DFT results

SrTa2O6 (Pbam)
functional: r²SCAN
mean atomic volume: 13.3 Å^3/atom
experimental value: SrTa2O6 (Pnma): volume 13.12 Å³/atom (diffraction)

Ge2O6Sn (C2/m)
functional: HSE06
theoretical direct band gap: 3.89 eV
mass density: 6.13 g/cc
ΔE vs. competing phases: 81 meV per atom